Simulation summary

KAgH₃ (I4/mmm) was studied in PET-OMat-S (machine-learned potential) (remark: without LO-TO splitting), where its top optical phonon equals 1455 cm-1.

Within r2SCAN+D3(BJ), ordered SnS₁.₅Se₀.₅ (P1̄) (+1.6% biaxial strain in the (100) plane) (remark: without LO-TO splitting) is found to have a top optical phonon of 320 cm-1.

indium(III) arsenate (I4₁/a) was studied in LDA (remark: without LO-TO splitting), where its top optical phonon equals 799 cm-1.

YAuGa (P6₃/mmc) was studied in BEEF-vdW (remark: without LO-TO splitting), where its top optical phonon equals 196 cm-1.

Within r2SCAN, niobium arsenide (I4₁md) (+1% biaxial strain in the (110) plane) (remark: without LO-TO splitting) is found to have a top optical phonon of 263 cm-1. When unstrained NbAs (non-centrosymmetric body-centred tetragonal (NbAs type), I41md) is measured, the highest zone-centre phonon is 268.2 cm⁻¹ (single crystal, 300 K, polarized micro-Raman).

Within PET-MAD-S 1.6 (machine-learned potential), Co₄ZrTaSi₄ (Cmmm) (+0.8% biaxial strain in the (001) plane) (remark: without LO-TO splitting) is found to have a top optical phonon of 537 cm-1.

Al₄NP₂Sb (P4̄m2) (+1.6% biaxial strain in the (110) plane, other dimensions held) was studied in MACE-MPA-0 (machine-learned potential) (remark: without LO-TO splitting), where its top optical phonon equals 484 cm-1.

Within r2SCAN, ZnIn₄As₄S (R3m) (on the lattice of ZnIn4P4S) (remark: without LO-TO splitting) is found to have a top optical phonon of 337 cm-1.

TiPdGe (P6̄2m) was studied in rev-vdW-DF2 (remark: without LO-TO splitting), where its top optical phonon equals 256 cm-1.

HfPd₂Ag (P4/mmm) was studied in PBEsol (remark: without LO-TO splitting), where its top optical phonon equals 190 cm-1.

BeCu2BrCl3 (Cm) (-0.8% biaxial strain in the (010) plane) was studied in GFN1-xTB (tight binding) (remark: without LO-TO splitting), where its top optical phonon equals 562 cm-1.

K2NiF4-type C2S (+2% biaxial strain in the (100) plane) was studied in PET-OMat-S (machine-learned potential) (remark: without LO-TO splitting), where its top optical phonon equals 740 cm-1.

Within r2SCAN, CdHg₂Zn₂Se₅ (R3m) (+3.6% biaxial strain in the (0001) plane, other dimensions held) (remark: without LO-TO splitting) is found to have a top optical phonon of 209 cm-1.

Ga₂SbSe₄ (I4/m) was studied in PBEsol (remark: without LO-TO splitting), where its top optical phonon equals 274 cm-1.

Within PBEsol, Ir₄PdPt₃ (I4/mmm) (on the lattice of Co4PdPt3) (remark: without LO-TO splitting) is found to have a top optical phonon of 291 cm-1.

HfAg₅ (P4/mmm) was studied in HSE06 (remark: without LO-TO splitting), where its top optical phonon equals 155 cm-1.

Ac4N2Te3 (C2/m) was studied in HSE06 (remark: without LO-TO splitting), where its top optical phonon equals 541 cm-1.

Within SevenNet-l3i5 (machine-learned potential), FePt₂Sb (I4/mmm) (remark: without LO-TO splitting) is found to have a top optical phonon of 184 cm-1.

Ga₂Se₂Te (R3̄m) was studied in rVV10 (remark: without LO-TO splitting), where its top optical phonon equals 213 cm-1.

Within HSE06, Zn4SSe3 (P3m1) (remark: without LO-TO splitting) is found to have a top optical phonon of 314 cm-1.

WAu₂ (Immm) was studied in PET-OMat-S (machine-learned potential) (remark: without LO-TO splitting), where its top optical phonon equals 145 cm-1.

Au₂Ag₈InSb (C2/m) (at 5 GPa) was studied in PET-MAD-S 1.6 (machine-learned potential) (remark: without LO-TO splitting), where its top optical phonon equals 170 cm-1.

rock salt titanium monocarbide (Fm3̄m) (+1% uniaxial strain along [111]) was studied in MEAM (force field) (remark: without LO-TO splitting), where its top optical phonon equals 698 cm-1.

Within rVV10, ordered Hf₃Te₀.₅Se₁.₅ (Amm2) (+1% biaxial strain in the (001) plane) (remark: without LO-TO splitting) is found to have a top optical phonon of 188 cm-1.

Within HSE06, LaCo₂In₂B (P4/mmm) (remark: doubtful; without LO-TO splitting) is found to have a top optical phonon of 435 cm-1.

In2PBi (I-42d) was studied in PET-OMAD-S (machine-learned potential) (remark: without LO-TO splitting), where its top optical phonon equals 300 cm-1.

Within PET-MAD-S 1.6 (machine-learned potential), PbSn2ZnS4 (Cm) (remark: without LO-TO splitting) is found to have a top optical phonon of 319 cm-1.

Within LDA, ordered Cs₁.₅Rb₀.₅Se (P4̄m2) (at 0.5 GPa) (remark: without LO-TO splitting) is found to have a top optical phonon of 117 cm-1.

Within PBEsol, LuGeNO₂ (Imma) (remark: without LO-TO splitting) is found to have a top optical phonon of 754 cm-1.

Within r2SCAN, L12 CrNi₃ (+1% uniaxial strain along [001]) (remark: without LO-TO splitting) is found to have a top optical phonon of 290 cm-1.

Within PBEsol, delafossite copper indium oxide (+3.6% shear strain between [0001] and [1-100]) (remark: without LO-TO splitting) is found to have a top optical phonon of 654 cm-1. As measured, unstrained CuInO2 (3-layer polytype, R-3m) has a highest zone-centre phonon of 678 cm⁻¹ (powder, Raman).

CaMgO2 (Pmmn) (+1.6% biaxial strain in the (001) plane) was studied in r2SCAN (remark: without LO-TO splitting), where its top optical phonon equals 537 cm-1.